With PBEsol, we obtain for B1 Ga3 Sb4 [R3m, rhombohedral] a volume per atom of 26.3 Å3/atom. In the lab, Ag3 P1 S4 (Pmn21) shows a volume of 21.32 Å³/atom (diffraction). Calculations on Ag3 P1 S4 [Pmn21, orthorhombic] with PBEsol yield a volume per atom of 20.7 Å3/atom. Calculations on ordered Cd0.5Zn0.5Te [R3m, rhombohedral] with Stillinger-Weber (force field) yield a volume per atom of 31.0 Å3/atom. When unstrained LiTaO3 (R3c) is measured, the volume is 10.57 Å³/atom (293 K, diffraction). Calculations on LiNbO3-type LiTaO3 ((11-20) plane strained biaxially by -1.2%) with PET-OMAD-S (machine-learned potential) yield a volume per atom of 10.3 Å3/atom. Experiment gives Zr3GeO8 (I-42m) a volume of 10.91 Å³/atom (diffraction). Calculations on Zr3GeO8 [Cm] with PBEsol yield a volume per atom of 13.3 Å3/atom. With SevenNet-l3i5 (machine-learned potential), we obtain for Ge1 Si1 Ti1 [F222, orthorhombic] a volume per atom of 15.0 Å3/atom. With RPBE+D3, we obtain for ordered K0.5Na0.5H [P4/mmm, tetragonal] a volume per atom of 20.0 Å3/atom. Calculations on InGaP2 [Aem2] with PBE yield a volume per atom of 24.0 Å3/atom. With PBE, we obtain for G-phase Mn6Ni16Ge7 a volume per atom of 12.5 Å3/atom. With GFN1-xTB (tight binding), we obtain for InGa2As3 [Imm2] a volume per atom of 24.4 Å3/atom. Calculations on NiAs-type AlP ((0001) plane strained biaxially by -0.5%) with PET-OMat-S (machine-learned potential) yield a volume per atom of 16.1 Å3/atom. With r²SCAN, we obtain for ordered Al0.5In0.5 [P4/mmm, tetragonal] a volume per atom of 21.2 Å3/atom.